Computed values

According to r2SCAN+SOC, a Cd-on-In substitution (Cd_In) (11-fold site) in intermetallic CaPtIn5 (P4/mmm) (1/20 substitution) has a density of states within about 0.4 eV of the Fermi level of 0.307 states/eV per atom.

According to DFT-HSE06, an intermetallic NbPd(100) slab (C2/m) (13.6 Å thick layer) has a density of states within about 0.2 eV of the Fermi level of 0.660 states/eV per atom.

According to PBEsol+D3(BJ), the (110) surface of CdTe (Pnma) (7.9 Å film) has an ionization energy of 5.15 eV. Measurements on CdTe (F-43m) find an ionisation energy of 5.78 eV ((110) face).

According to DFT-r2SCAN, a Cl-on-O substitution (Cl_O) (4-fold site) in RhPt2ZnO6 (rhodium platinum zinc oxide) (Cmmm) (1/18 substitution) has a density of states within about 0.4 eV of the Fermi level of 0.221 states/eV per atom, a net spin moment of the cell of 0.035 μB and a largest spin moment on one atom of 0.233 μB.

According to vdW-DF2, an intermetallic Sc4Au2AgGa(11-20) slab (R-3m) (11.9 Å thick layer) has a work function of 4.12 eV.

According to DFT-HSE06, a neutral Mg monovacancy (V_Mg) (site 4 of 5) in intermetallic Mg12RhIn3 (P4/mmm) (calculated in a cell of 32 atoms) has a density of states within about 0.4 eV of the Fermi level of 0.377 states/eV per atom.

At the PBEsol+DMFT level, intermetallic MnCo2Ni4 (Cm) shows a largest lasting moment of a d shell in the paramagnet of 2.836 μB and a largest instantaneous moment of a d shell of 3.192 μB.

According to DFT-r2SCAN, Al8Sb3P5 (C2) has a volume of 24.7 Å³/atom.

According to r2SCAN+D3(BJ), K7NaO4 (potassium sodium oxide) (Imm2) has a theoretical band gap of 1.01 eV.

At the DFT-PBEsol level, a Re-on-Pd substitution (Re_Pd) in CdI2-type PdTe2 (1/9 substitution) shows a substitution energy of 2.08 eV.

At the r2SCAN+D3(BJ) level, a sheet of HfZrTi2Se8 (hafnium zirconium titanium selenide) (C2/m) (number of layers: 1) shows an ionization energy of 5.60 eV.

According to DFT-PBEsol, a neutral N monovacancy (V_N) in Sc4Ga2CN (P-3m1) (32-atom supercell, referenced to the pure elements) has a defect formation energy of 4.63 eV.

According to DFT-HSE06, a (100) film of intermetallic CaAuGa (approximately 8 Å thick, indexed in the unit cell of the ordered structure) has a work function of 2.90 eV.

According to PBEsol+DMFT, a (001)-oriented surface of Cu2RhSe4 (copper rhodium selenide) (P2/m) (5.7 Å thick layer) has a largest lasting moment of a d shell in the paramagnet of 0.037 μB, a largest instantaneous moment of a d shell of 1.193 μB and a mass enhancement of the quasiparticles of 1.018.

At the DFT-HSE06 level, intermetallic V5RhPt4 (P4/mmm) shows a theoretical band gap of 0.00 eV.

At the DFT (LDA) level, a Bi-on-Se substitution (Bi_Se) (next to 3 Cd and 3 Mg) in MgCd2SSe2 (P3m1) (1/18 substitution) (remark: doubtful: the moment doesn't fit the electron count, so bands are partly filled on this k-mesh) shows a net spin moment of the cell of 0.518 μB and a largest spin moment on one atom of 0.161 μB.

According to r2SCAN+D3(BJ), PtNiS4 (platinum nickel sulfide) (P-1) has a lattice constant a of 3.467 Å, a lattice constant b of 5.968 Å, a lattice constant c of 6.009 Å, a density of 6.210 g/cm³, a mean distance to the nearest neighbour of 2.288 Å and a mean distance from Ni to its 6 nearest neighbours of 2.280 Å.

At the PET-OMAD-S (machine-learned potential) level, Al2AsN (Cm) shows an energy of formation of -0.77 eV/atom.

At the r2SCAN+SOC level, a Hf-on-Ti substitution (Hf_Ti) in intermetallic TiW6 (R-3m) (1/4 substitution) (remark: doubtful: it includes the strain energy of another functional's geometry) shows a substitution energy of 0.56 eV.

At the DFT (LDA) level, intermetallic SrPd2In (P6_3/mmc) shows a density of states within about 0.2 eV of the Fermi level of 0.481 states/eV per atom.

At the DFT (LDA) level, a neutral Mo monovacancy (V_Mo) (next to 2 Mo and 6 Nb) in intermetallic Nb3Mo5 (Im-3m) (in the niobium-rich limit, using a cell of 32 atoms) (remark: doubtful: it includes the strain energy of another functional's geometry) shows a defect formation energy of 3.49 eV.

According to SevenNet-0 (machine-learned potential), a neutral Si vacancy in Sc2CoSi2 (P4/mbm) (30-atom cell, from the pure elements) has a defect formation energy of 2.59 eV.

At the DFT-r2SCAN level, WN2 (tungsten nitride) (Fd-3m) shows a theoretical widest gap near the Fermi level of 0.961 eV and a theoretical gap between filled and empty levels of 0.961 eV.

According to PET-OMat-S (machine-learned potential), Ni3Sb (nickel antimonide) (I4/mmm) has a lowest optical phonon at the zone centre (negative if imaginary) of 99.08 cm⁻¹.